Simulation summary

1. CsCl-type CoGa: DFT-LDA (remark: without LO-TO splitting) top optical phonon 251 cm⁻¹
2. Cs2LiAlCl6 (space group Fm-3m), under biaxial strain of +0.75% in the (111) plane: r2SCAN meta-GGA (remark: without LO-TO splitting) top optical phonon 327 cm⁻¹
3. TiGe (space group P213): MACE-MPA-0 (machine-learned potential) (remark: without LO-TO splitting) top optical phonon 276 cm⁻¹
4. InGaBP3 (space group P63mc), under biaxial strain of -3% in the (0001) plane: GAM (remark: without LO-TO splitting) top optical phonon 732 cm⁻¹
5. Hf3BN2 (space group Immm), -2.25% biaxial strain parallel to (001), zero out-of-plane strain: r2SCAN meta-GGA (remark: without LO-TO splitting) top optical phonon 707 cm⁻¹
6. hexagonal YSi2, +1.6% [0001] uniaxial strain, lateral dimensions fixed: SOGGA (remark: without LO-TO splitting) top optical phonon 428 cm⁻¹
7. LaPdP (space group P-6m2): DFT (PBEsol) (remark: without LO-TO splitting) top optical phonon 283 cm⁻¹
8. InMoO4F (space group C2/m), +3% uniaxial strain along [001]: DFT (PBEsol) (remark: without LO-TO splitting) top optical phonon 975 cm⁻¹
9. In4GaPAs4 (space group Imm2), under uniaxial strain of -0.8% in the [010] direction: BEEF-vdW (remark: without LO-TO splitting) top optical phonon 299 cm⁻¹
10. BaMgCd (space group P-6m2): HSE06 hybrid DFT (remark: without LO-TO splitting) top optical phonon 175 cm⁻¹
11. akimotoite (MgSiO3) (space group R-3), +2.25% shear strain between [11-20] and [0001]: MACE-MPA-0 (machine-learned potential) (remark: without LO-TO splitting) top optical phonon 761 cm⁻¹ [experimental value: unstrained MgSiO3 (R-3): highest zone-centre phonon 802 cm⁻¹ (powder, 293 K, Raman spectroscopy)]
12. Mg2CdZnS4 (space group R3m): DFT (PBEsol) (remark: without LO-TO splitting) top optical phonon 369 cm⁻¹
13. c-Zr3N4 (space group I-43d), under biaxial strain of +1% in the (110) plane: DFT (PBEsol) (remark: without LO-TO splitting) top optical phonon 646 cm⁻¹
14. cinnabar CdTe (space group P3121), +1.2% biaxial strain in the (10-10) plane: r2SCAN meta-GGA (remark: without LO-TO splitting) top optical phonon 156 cm⁻¹ [experimental value: unstrained CdTe (F-43m): highest zone-centre phonon 141 cm⁻¹ (Raman scattering)]
15. TiAlGe (space group P-62m): DFT (PBEsol) (remark: without LO-TO splitting) top optical phonon 344 cm⁻¹
16. Zr5W (space group C2/m): HSE06 hybrid DFT (remark: without LO-TO splitting) top optical phonon 204 cm⁻¹
17. AlNbO4 (space group P21212): r2SCAN meta-GGA (remark: without LO-TO splitting) top optical phonon 837 cm⁻¹
18. Ag2CdGeS2Se2 (space group Fmm2): SevenNet-l3i5 (machine-learned potential) (remark: without LO-TO splitting) top optical phonon 320 cm⁻¹
19. ZrAl2 (space group P6/mmm), -4.5% [1-100] uniaxial strain, lateral dimensions fixed: DFT (PBEsol) (remark: without LO-TO splitting) top optical phonon 463 cm⁻¹
20. NbGa (space group Cmcm): DFT-LDA (remark: without LO-TO splitting) top optical phonon 309 cm⁻¹
21. CuAuSn (space group I4/mmm), under uniaxial strain of +3% in the [110] direction: r2SCAN meta-GGA (remark: without LO-TO splitting) top optical phonon 174 cm⁻¹
22. Rb2TeSOF4 (space group Cm): DFT (PBEsol) (remark: without LO-TO splitting) top optical phonon 789 cm⁻¹
23. TiIrCoAl (space group F-43m), in the HfIrCoAl lattice: PET-OMat-S (machine-learned potential) (remark: without LO-TO splitting) top optical phonon 264 cm⁻¹
24. Hg2ZnSeTe2 (space group Cm): DFT (PBEsol) (remark: without LO-TO splitting) top optical phonon 207 cm⁻¹